DFT results

crystal	symmetry	system	method	remark	result	lab value
α-stannous sulfide	-	-	GGA-PBEsol	doubtful: it relaxed to a cell whose proportions differ from the given one's by over 8%	min. optical phonon freq. at Γ (imag. as negative) 38.42 cm^-1; average lattice thermal conductivity at room temperature 2.046 W m⁻¹ K⁻¹; isotopically pure lattice thermal conductivity κ_pure at room temperature, averaged over x, y and z 2.081 W m⁻¹ K⁻¹	thermal conductivity = 2.42 W/(m K) (single crystal, 300 K, light flash and DSC)
monoclinic CdZn₂Te₃	Cc	biaxial ε_∥ = +1.5%, (001) plane	r²SCAN	-	min. optical phonon freq. at Γ (imag. as negative) 37.45 cm^-1; mean high-frequency relative permittivity 7.833; directionally averaged long-wavelength refractive index 2.799	-
orthorhombic CsCa₂TaO₅	Immm	cell parameters taken from RbCa₂TaO₅	GGA-PBEsol	-	min. optical phonon freq. at Γ (imag. as negative) 87.60 cm^-1; mean high-frequency relative permittivity 4.315; directionally averaged long-wavelength refractive index 2.077	-
Sr2AuO4	I4/mmm	-	HSE	-	min. optical phonon freq. at Γ (imag. as negative) 73.76 cm^-1	-
rhombohedral zirconium(IV) telluride (ZrTe₂)	R3̄m	under 1.5 GPa	rVV10	-	min. optical phonon freq. at Γ (imag. as negative) 96.01 cm^-1	-
Pd2AgSn2	P-3m1	-	r²SCAN	-	min. optical phonon freq. at Γ (imag. as negative) 79.19 cm^-1	-
tetragonal YPdAlSi₂	I4̄m2	-	GGA-PBEsol	-	min. optical phonon freq. at Γ (imag. as negative) 96.86 cm^-1; basal-plane resistivity due to electron-phonon scattering at room temperature 38.19 uOhm cm; e-ph resistivity at room temperature (I ∥ c) 27.04 uOhm cm; λ_e-ph 0.354; 300 K electron mean free path 7.211 nm	-
rhombohedral CaSc₂HfO₆	R3̄	-	GGA-PBEsol	-	min. optical phonon freq. at Γ (imag. as negative) 120.0 cm^-1; mean high-frequency relative permittivity 3.925; directionally averaged long-wavelength refractive index 1.981; optical birefringence (extraordinary minus ordinary) -0.306	-
tetragonal ScZr₂MgN	P4/mmm	+2.4% (001) biaxial strain, out-of-plane dimension fixed	HISS	-	min. optical phonon freq. at Γ (imag. as negative) 182.6 cm^-1	-
orthorhombic Y₂HfTi₃Ir₄	C222	[100] axis strained uniaxially by -0.8%	GGA-PBEsol	-	min. optical phonon freq. at Γ (imag. as negative) 68.95 cm^-1	-
tetragonal Ni₂WCu	P4/mmm	-	PET-OMAD-S (machine-learned potential)	-	min. optical phonon freq. at Γ (imag. as negative) 127.7 cm^-1	-
monoclinic Ti₁₀CdIn	C2/m	[100] axis strained uniaxially by -2%	GGA-PBEsol	-	min. optical phonon freq. at Γ (imag. as negative) 73.77 cm^-1	-